Computed values

InScN2 (space group P3m1) by PBE → electron effective mass 0.20 m0
GeC (space group P-6m2) by r2SCAN+D3(BJ) → volume per atom 11 Å3/atom
normal spinel TiMg$_2$O$_4$ (space group Fd$\bar{3}$m, no. 227) by PBEsol+D3(BJ) (remark: without LO-TO splitting) → top zone-centre optical mode 782 cm⁻¹ [experimental value: TiMg2O4 (alloy, Fd-3m): highest zone-centre phonon 728 cm⁻¹ (Raman spectroscopy)]
iron cobalt nickel silicide (FeCoNi$_2$Si$_8$) (space group Cm, no. 8) by PBE → volume per atom 13 Å3/atom